compound  space group  system  theory  result  expt.
zinc(II) oxide (ZnO)  -  -  PBEsol  c33 213.3 GPa; c44 36.26 GPa; Poisson's ratio (Voigt–Reuss–Hill average) 0.372; v_L (polycrystal) 5.925 km/s; aggregate shear-wave velocity V_S 2.673 km/s; Debye temperature from elastic wave velocities 393.6 K  C33 210.9 GPa (zincite, single crystal, 298 K), C44 42.5 GPa (at room temperature, on a single crystal), Poisson's ratio 0.345 (isotropic average of measured elastic constants), longitudinal speed of sound 6.4 km/s (300 K), transverse speed of sound 2945 m/s (wurtzite), Debye temperature 416 K (wurtzite, calorimetric, low-temperature limit)
2H-tin(IV) sulfide  P-3m1  (0001) plane strained biaxially by +1%  PBEsol on HSE06 bands with spin–orbit coupling  isotropically averaged electron mobility μ_e at room temperature 73.46 cm²/(V s); electron mobility (strain-plane average, 300 K) 76.85 cm²/(V s); μ_n (300 K, normal to strain plane) 66.69 cm²/(V s); Tr(μ_h)/3 at room temperature 20.64 cm²/(V s); average hole drift mobility in the plane of strain at room temperature 6.242 cm²/(V s); hole mobility μ_⊥ at room temperature (perpendicular to the strain plane) 49.45 cm²/(V s)  unstrained SnS2 (P-3m1): electron mobility 51.5 cm²/(V s) (295 K, Hall mobility, highest value in a review's table)